DFT results

Crystal  Symmetry  Method  Result  observed
Mn2Al3Si3O11(OH)3  P21/m  r2SCAN+D4  cell parameter a 8.614 Å; b 5.731 Å; c lattice constant 9.653 Å; unit cell parameter beta 109.10 deg  -
smithsonite (ZnCO3)  R-3c  vdW-DF3-opt2  cell parameter a 4.679 Å; c lattice constant 14.913 Å  a = 4.653 Å (smithsonite)
CeSn3  Pm-3m  HSE06+D3  cell parameter a 4.648 Å  a = 4.722 Å (ordered Cu3Au type)
BaTiSi3O9  P-6c2  revPBE+D3  cell parameter a 6.671 Å; c lattice constant 9.847 Å  a = 6.61, c = 9.73 Å
C15 PrPt₂  -  revTPSS  cell parameter a 7.728 Å  a = 7.709 Å
Bi₂CdS₄  C2/m, no. 12  revPBE+D3  cell parameter a 12.905 Å; b 3.953 Å; c lattice constant 14.410 Å; unit cell parameter beta 117.15 deg  a = 13.12, b = 3.986, c = 14.623 Å (single crystal, 296.2 K, single-crystal X-ray diffraction, on the paper's own axes)
MgCu2-type cerium dialuminide  -  PBEsol  cell parameter a 7.868 Å  a = 8.06 Å (C15 (Cu2Mg type), diffraction)
CaZnOS (calcium zinc oxysulfide)  P6₃mc, no. 186  B3LYP  cell parameter a 3.791 Å; c lattice constant 11.592 Å  a = 3.757 Å (hexagonal)
B2 PdIn  -  r2SCANh  cell parameter a 3.260 Å  a = 3.25 Å (B2)
SrB4O7  Pmn21  r2SCANh  cell parameter a 10.697 Å; b 4.418 Å; c lattice constant 4.227 Å  a = 10.724, b = 4.447, c = 4.239 Å (diffraction, on the paper's own axes)
inverse spinel iron orthotitanate  Imma, no. 74  r2SCAN  cell parameter a 5.841 Å; b 5.932 Å; c lattice constant 8.750 Å  -
zincblende cadmium selenide  F4̄3m, no. 216  r2SCANh  cell parameter a 6.125 Å  a = 6.08 Å (zincblende, 300 K)